When the (112̄0) facet of trigonal Ti₂TaMo₃ intermetallic (space group P3m1) (6.8 Å thin film) is calculated with SevenNet-l3i5 (machine-learned potential), the surface energy γ is 1.98 J/m2.
When a Fe_Co center (3-fold site) in triclinic rubidium cobalt oxide Rb₅Co₂O₄ (space group P1̄) (substituted fraction x = 1/8) is calculated with r²SCAN, the total spin moment per cell is 21 μB and the largest local spin magnetic moment μ_spin is 3.169 μB.
When a Fe_Ni center in triclinic Ca₃NiGa₃ intermetallic (space group P1̄) (substituted fraction x = 1/4) is calculated with HSE06, the mean density of states in a window of roughly ±0.4 eV centred on EF is 0.477 states/eV per atom, the spin polarisation in the vicinity of the Fermi level is 1.47 %, the total spin moment per cell is 2.557 μB and the largest local spin magnetic moment μ_spin is 3.006 μB.
We ran PBEsol on Mn3Fe3Ge2 (space group P-6m2) and found that its mean density of states in a window of roughly ±0.4 eV centred on EF is 0.990 states/eV per atom, its spin polarisation in the vicinity of the Fermi level is 5.34 % and its largest local spin magnetic moment μ_spin is 1.657 μB.
We ran r²SCAN on monoclinic Ca₂Cu₂Sn intermetallic (space group C2/c) and found that its mean density of states in a window of roughly ±0.2 eV centred on EF is 0.304 states/eV per atom.
We ran HSE06 on monoclinic Bi1 Lu1 O8 Sb1 Y1 (space group C2) and found that its elastic Debye temperature θD is 415.7 K.
We ran HSE06 on monoclinic Cd2 Mg2 S3 Se1 (space group Cm) and found that its lattice parameter along the a axis is 15.21 angstrom, its b-axis length is 4.143 angstrom, its c is 7.168 angstrom, its density is 3.739 g/cm^3, its average nearest-neighbor distance is 2.501 angstrom and its ∠(a, c) of the conventional cell is 118.1 degrees.
When trigonal C2 N1 Ta1 Ti2 (space group P3̄m1) is calculated with LDA, the mean density of states in a window of roughly ±0.4 eV centred on EF is 0.352 states/eV per atom.
When tetragonal As2 Ga2 In3 Sb3 (space group I4̄m2) is calculated with HISS, the theoretical energy gap is 0.47 eV.
We ran PBEsol on the (100) surface of CaAu2Si2 (space group I4/mmm) (12.9 Å film) and found that its surface energy γ is 1.04 J/m2.
We ran r²SCAN on a Vac_Cu⁰ center in tetragonal MgCu₂Zn₄ intermetallic (space group I4/mmm) (28 atoms per supercell, pure elements as reference) and found that its formation enthalpy is 1.11 eV.
We ran r²SCAN on an iridium atom occupying an iodine lattice site in KIO₂F₂ (space group No. 29) (sublattice concentration 1/4) and found that its total spin moment per cell is 2 μB.
We ran PET-OMat-S (machine-learned potential) on tetragonal scandium palladium arsenide ScPd₇As₂ (space group I4/mmm) and found that its Hill shear modulus is 42.47 GPa, its Young's modulus E in the Hill approximation is 115.3 GPa, its C11 is 179.8 GPa, its C12 is 107.8 GPa, its C13 is 117.8 GPa and its C33 is 171.8 GPa.
When the (1 0 1) facet of tetragonal Ir₄CuAl₅ intermetallic (space group P4/mmm) (8.8 Å thin film) is calculated with PBEsol, the surface energy γ is 2.91 J/m2.
We ran PBEsol on Rb3KThSe4 (space group P1) and found that its electron band mass is 0.42 m_0.
When the (101̄0) facet of rhombohedral LaNi₂In intermetallic (space group R3̄m) (7.7 Å thin film) is calculated with PBEsol, the surface energy γ is 1.08 J/m2.
When a Nᵢ⁰ center in hexagonal C2 In1 S1 Sc4 (space group P6̄m2) (32 atoms per supercell, pure elements as reference) is calculated with HSE06 (remark: doubtful: it includes the strain energy of another functional's geometry), the formation enthalpy is 0.05 eV.
We ran PBEsol on monoclinic cesium thallium chloride Cs₂Tl₃Cl₅ (1 0 0) (space group C2/m) (20.0 Å thin film) and found that its electron affinity (EA) is 2.34 eV.
When a Vac_Cu⁰ center (next to 1 Au, 1 Cu and 6 Sn) in monoclinic Au₂Cu₃InSn₆ intermetallic (space group Cm) (36 atoms per supercell, pure elements as reference) is calculated with r2SCAN+D3(BJ)+SOC (remark: doubtful: it includes the strain energy of another functional's geometry), the formation enthalpy is 0.32 eV.
When tetragonal Cu1 In2 P1 Se2 (1 0 0) (space group I4̄m2) (4.1 Å thin film) is calculated with HSE12, the ionization potential is 5.59 eV.
When monoclinic TiCuAl₅ intermetallic (space group Cm) is calculated with LDA, the mean density of states in a window of roughly ±0.4 eV centred on EF is 0.572 states/eV per atom.
When hexagonal FeNi₂ intermetallic (space group P6̄2m) is calculated with PBEsol, the mean density of states in a window of roughly ±0.2 eV centred on EF is 0.940 states/eV per atom, the spin polarisation in the vicinity of the Fermi level is -57.48 %, the Hill shear modulus is 79.83 GPa, the Young's modulus E in the Hill approximation is 213.3 GPa, the C11 is 369.9 GPa and the C12 is 163.0 GPa.
When tetragonal ScNi₂Cu₄ intermetallic (space group I4/mmm) is calculated with PET-OMat-S (machine-learned potential), the ΔEf is -0.15 eV per atom.
When cubic sodium silver zirconium sulfide NaAg₃ZrS₄ (space group P4̄3m) is calculated with HSE06, the bulk modulus B0 is 31 GPa.
When a Pd_Sc⁰ center in tetragonal ScCr₂Pd₉ intermetallic (space group P4/mmm) (48 atoms/cell) is calculated with PBEsol (remark: not the ground state), the mean density of states in a window of roughly ±0.4 eV centred on EF is 1.147 states/eV per atom, the spin polarisation in the vicinity of the Fermi level is 37.96 % and the largest local spin magnetic moment μ_spin is 2.885 μB.
We ran SevenNet-0+D3(BJ) (machine-learned potential) on orthorhombic F1 H1 Hg1 O1 (space group Pmn2₁) and found that its volume per atom is 12.5 Å3/atom. Experiment gives F1 H1 Hg1 O1 (P212121) a volume of 12.59 Å³/atom (diffraction).
We ran HSE06 on a neutral Se vacancy (site 2 of 3) in LaY4Se5 (space group R-3m) (30-atom cell, from the pure elements) (remark: doubtful: it includes the strain energy of another functional's geometry) and found that its formation enthalpy is 4.13 eV.
When tetragonal AuLi₄ intermetallic (space group I4/m) is calculated with r2SCAN+SOC, the theoretical energy gap is 0.00 eV.
We ran PET-OMat-S (machine-learned potential) on the (010) surface of AcLaS4 (space group Cm) (7.7 Å film) and found that its surface energy γ is 0.54 J/m2.
When a Cd_In center in monoclinic indium manganese zirconium sulfide In₂MnZr₂S₆ (space group C2/m) (substituted fraction x = 1/6) is calculated with PBEsol+DMFT (remark: not the ground state), the largest paramagnetic-state d-shell local moment at long times is 4.717 μB and the instantaneous d-shell moment (maximum over sites) is 4.748 μB.
When the (1 0 0) facet of tetragonal Ca₆ZnGa intermetallic (space group I4/mmm) (7.8 Å thin film) is calculated with HSE06, the mean density of states in a window of roughly ±0.2 eV centred on EF is 0.748 states/eV per atom.
We ran HSE06 on the (101̄1) facet of rhombohedral Ni₂AuSn₄ intermetallic (space group R3̄m) (10.9 Å thin film) (remark: doubtful: it includes the strain energy of another functional's geometry) and found that its surface energy γ is 0.83 J/m2.